Calculated properties

zircon-type scandium vanadate / SCAN+rVV10 / mean atomic volume: 11.7 Å³/atom; vs expt.: volume = 11.72 Å³/atom (diffraction)
cubic LaAu₄Sb (F4̄3m) / mBEEF / mean atomic volume: 21.0 Å³/atom
L12 TiPd₃ / r2SCAN+rVV10 / electronic DOS in a window of about ±0.4 eV centered on the Fermi energy: 0.798 states/eV per atom
rock salt gallium nitride / TM / mean atomic volume: 9.5 Å³/atom; vs expt.: GaN (P63mc): volume = 11.52 Å³/atom (diffraction)
B2 YIr / optB88-vdW / electronic DOS in a window of about ±0.4 eV centered on the Fermi energy: 0.433 states/eV per atom
tetragonal NaCsSeO₄ (I4̄) / HSE06+BSE / electron–hole binding energy of the lowest direct excitonic state: 2.753 eV / photon energy of the first optically allowed exciton resonance: 4.654 eV / BSE refractive index at 589 nm: 1.567
monoclinic Li₆H₅F (C2/m) / DFT (LDA) / transverse sound velocity vt of the polycrystalline aggregate: 6.328 km/s / Debye temperature from elastic constants: 1044 K
cubic Mn₂IrIn (F4̄3m) / DFT-r2SCAN (remark: not the ground state) / mean atomic volume: 15.9 Å³/atom